Simulation summary

| crystal | symmetry | system | method | result | lab value |
|---|---|---|---|---|---|
| CoAl5 | P-3m1, #164 | at the lattice parameters of PtAl5 | r2SCAN+SOC | density of states within about 0.2 eV of the Fermi level 0.436 states/eV per atom; largest spin moment on one atom 0.987 μB; largest orbital moment on one atom, in size 0.038 μB | - |
| Zr2FeSi2 | C2/m | -1.5% uniaxial strain along [001], other dimensions held | DFT-HSE06 | calculated band gap 0.00 eV | - |
| ZrTiO4 | Pmmm | +2.4% uniaxial strain along [010] | rSCAN | calculated smallest direct gap 2.209 eV | unstrained ZrTiO4 (alloy, Pbcn): band gap 3.65 eV (diffuse reflectance at room temperature) |
| RbMg4PAs2 | P4/mmm, #123 | - | AM05 | energy of formation -0.63 eV per atom | - |